Computed values

PET-OMAD-S (machine-learned potential) gives CdN₂Si (R3m, rhombohedral) a volume of 12 Å³ per atom.

DFT-PBEsol gives CaCuP (P6₃/mmc, hexagonal) (under biaxial strain of +1.5% in the (0001) plane) a density of states within about 0.2 eV of the Fermi level of 0.054 states/eV per atom, an energy relative to the unstrained cell of 5.079 meV/atom and a mean in-plane stress, positive in tension of 3.082 GPa.

DFT-r2SCAN predicts that O₃PbTi (Pm-3m, cubic) (constrained to the PbHfO₃ lattice) (remark: doubtful) has a hole mass (harmonic mean over directions) of 1.652 m_e.

DFT-PBE gives a 2D sheet of GaN a hole mass (harmonic mean over directions) of 1.234 m_e.

DFT-PBE predicts that BaAg2ZrTe4 (Cmm2) (+3% uniaxial strain along [100], other dimensions held) has a mean distance to the nearest neighbour of 2.855 Å, a shortest distance from Zr to its first shell of neighbours of 2.733 Å and a longest distance from Zr to its first shell of neighbours of 2.784 Å.

DFT-PBEsol gives HfO₄Zr (P-4m2, tetragonal) (under biaxial strain of -0.75% in the (001) plane) an energy relative to the unstrained cell of 2.486 meV/atom and a mean in-plane stress, positive in tension of -4.522 GPa.

DFT (LDA) gives a sheet of MoReS4 (-1.5% biaxial strain in its plane) a density of states within about 0.2 eV of the Fermi level of 0.450 states/eV per atom, an energy relative to the unstrained cell of 5.123 meV/atom and a mean in-plane stress, positive in tension of -2.107 N/m.

DFT-r2SCAN predicts that C₄TaZr₅ (P3m1, trigonal) (under 1.5 GPa pressure) has a lattice constant a of 3.290 Å, a lattice constant c of 16.30 Å, a density of 7.449 g/cm³, a mean distance to the nearest neighbour of 2.246 Å, a shortest distance from Zr to its first shell of neighbours of 2.233 Å and a longest distance from Zr to its first shell of neighbours of 2.402 Å.

DFT (LDA) gives InGaPSb (P3m1) (+2.4% biaxial strain in the (0001) plane) (remark: without LO-TO splitting) a highest zone-center phonon of 329 cm⁻¹.

PET-OMAD-S (machine-learned potential) predicts that CGaLi (F-43m, cubic) has a longitudinal speed of sound in a polycrystal of 7.631 km/s, a transverse speed of sound in a polycrystal of 4.919 km/s and an elastic Debye temperature of 745.3 K.

DFT-HSE06 gives GdO₃Y (P3m1, trigonal) (remark: doubtful: the k-points may have missed a band edge, or a crossing of bands) a calculated band gap of 5.8 eV.

DFT (LDA) predicts that LiAuTe (Fddd) (-1.5% uniaxial strain along [010]) has a calculated band gap of 1.4 eV.

mBJ gives Al₃In₅N₈ (C2/m, monoclinic) (58% unlike-species pairs, C2/m ordering) (remark: doubtful: the cells may differ in a second way, such as a distortion that only some of them made, so their differences needn't come from the stated change) a calculated band gap of 1.6 eV.

PBE+D3(BJ) gives Re₄S₅Se₃ (P3m1, trigonal) a density of states within about 0.4 eV of the Fermi level of 0.756 states/eV per atom.

DFT-PBE predicts that Fe₂GeO₄ (Fd-3m, cubic) (uniaxially strained by +1.6% along [111]) has a lattice constant a of 8.463 Å, a density of 5.444 g/cm³, a mean distance to the nearest neighbour of 1.897 Å, a shortest distance from O to its first shell of neighbours of 1.805 Å, a longest distance from O to its first shell of neighbours of 1.805 Å and a mean transverse strain of -0.621 %. Experimentally, unstrained Fe2GeO4 (Fd-3m) has a = 8.414 Å (295 K, synchrotron X-ray powder diffraction). Experimentally, unstrained Fe2GeO4 (spinel, Fd-3m) has a density of 5.51 g/cm³ (X-ray density, natural brunogeierite).

GFN1-xTB (tight binding) predicts that AsIn₅P₄ (R3m, rhombohedral) has a bulk modulus of 65 GPa.

SevenNet-l3i5 (machine-learned potential) gives O₅Sb₂ (P2₁/c, monoclinic) (remark: doubtful) a volume of 12 Å³ per atom. Experimentally, O5Sb2 (C2/c) has a volume of 11.37 Å³/atom (diffraction).

PET-OMat-S (machine-learned potential) gives Ag₂Al₃Co₂In₃ (Pm, monoclinic) (under biaxial strain of -3% in the (001) plane) a volume of 18 Å³ per atom.

PBEsol+D3(BJ) predicts that Li₃S₄Sb (P-43m, cubic) has a bulk modulus of 11 GPa.

DFT-PBEsol gives β-AlH₄Li (uniaxially strained by -1% along [001]) a mean transverse strain of 0.130 %.

r²SCAN+rVV10 predicts that Li2TaNbO6 (C2) (remark: doubtful) has a hole mass (harmonic mean over directions) of 1.410 m_e.

DFT-PBE predicts that C₃Nb₃SiTi (P3m1, trigonal) has a density of states within about 0.4 eV of the Fermi level of 0.397 states/eV per atom.

DFT-PBE gives Mo3FeN4 (P2/m) (+3% uniaxial strain along [010]) a density of states within about 0.2 eV of the Fermi level of 0.587 states/eV per atom, a spin polarisation near the Fermi level of 0.50 %, a largest spin moment on one atom of 2.535 μB, an energy relative to the unstrained cell of 10.15 meV/atom and a uniaxial stress, positive in tension of 11.04 GPa.

DFT-PBE predicts that BiLi₂NbO₆ (R3, rhombohedral) (under biaxial strain of +2.4% in the (0001) plane) has a calculated band gap of 1.4 eV.

DFT-PBE gives CoPd (P3m1) (no spin) a lattice constant a of 2.660 Å, a lattice constant c of 17.02 Å, a density of 10.53 g/cm³ and a mean distance to the nearest neighbour of 2.537 Å.

LDA (VWN) gives CuO₂Ti (R3m, rhombohedral) a density of states within about 0.2 eV of the Fermi level of 0.501 states/eV per atom and a mean Fermi velocity of 3.044 10⁵ m/s.

DFT-HSE06 predicts that α-GeSe (Pnma, orthorhombic) has a calculated band gap of 1.4 eV. Experimentally, GeSe (Pnma) has a band gap of 1.0 eV (single crystal, optical absorption).

HSE06@PBE gives SnPtS4 (P3m1) (-0.8% uniaxial strain along [11-20]) (remark: doubtful: the k-points may have missed a band edge, or a crossing of bands) a calculated smallest direct gap of 2.117 eV.

HSE06@PBE predicts that KInS2 (I-42d) has a calculated smallest direct gap of 2.896 eV.

DFT-r2SCAN gives HfTaC2 (P4/mmm) an elastic Debye temperature of 581.8 K.

DFT-PBEsol gives AlAsGaSb (I2₁2₁2₁, orthorhombic) (remark: doubtful) an electron effective mass of 0.12 electron masses.

DFT-PBEsol gives Au2CuSn3 (P63/mmc) (-2.25% biaxial strain in the (0001) plane, other dimensions held) a density of states within about 0.4 eV of the Fermi level of 0.327 states/eV per atom, an energy relative to the unstrained cell of 15.26 meV/atom and a mean in-plane stress, positive in tension of -5.249 GPa.